DFT results

When SmAlO3 perovskite is calculated with r²SCAN, the elastic stiffness coefficient c33 is 408 GPa, the elastic stiffness coefficient c44 is 151 GPa and the elastic stiffness coefficient c66 is 151 GPa.
When orthorhombic Ta3N5 is calculated with HSE06, corrected for spin-orbit coupling, the computed VBM–CBM gap is 2.28 eV.
We ran vdW-DF2 on stannite Cu2CdSnSe4 in I-42m and found that its enthalpy of formation is -0.39 eV per atom.
When YAH (YAlO3) is calculated with RPBE, the computed VBM–CBM gap is 3.57 eV.
We ran vdW-DF-cx on B2 CoAl in Pm-3m and found that its elastic stiffness coefficient c33 is 322 GPa, its elastic stiffness coefficient c44 is 150 GPa and its elastic stiffness coefficient c66 is 150 GPa.
We ran r2SCAN+D4 on KCu4AsS4 in P21 and found that its lattice constant a is 6.452 angstrom, its b is 6.342 angstrom, its unit-cell edge length c is 9.507 angstrom and its interaxial angle β is 102.63 deg.
Experiment gives Bi12TiO20 (I23) a band gap of 3.1 eV (sillenite, single crystal). We ran GGA-PBE on sillenite Bi12TiO20 and found that its computed VBM–CBM gap is 2.43 eV.
Experimentally, HgTe (F-43m) has a C44 of 20.5 GPa (zincblende, 300 K). When cubic HgTe in No. 216 is calculated with GGA-PBEsol, the elastic stiffness coefficient c33 is 52.6 GPa, the elastic stiffness coefficient c44 is 21.1 GPa and the elastic stiffness coefficient c66 is 21.1 GPa.
In experiments on Na3AlF6 (P21/c), the volume is 11.72 Å³/atom (diffraction). When Na3AlF6 in P21/c is calculated with vdW-DF3-opt2, the cell volume per atom is 11.8 Å^3/atom.
When chalcopyrite CdSiP2 is calculated with PBEsol, harmonic, on the crystal relaxed again in that (remark: without LO-TO splitting), the highest Γ-point phonon frequency is 476 1/cm.
We ran r²SCAN on KAg11V4O16 in No. 61 and found that its lattice constant a is 10.421 angstrom, its b is 16.594 angstrom and its unit-cell edge length c is 10.612 angstrom.
When IrSi3 in No. 186 is calculated with rev-vdW-DF2, the enthalpy of formation is 0.13 eV per atom.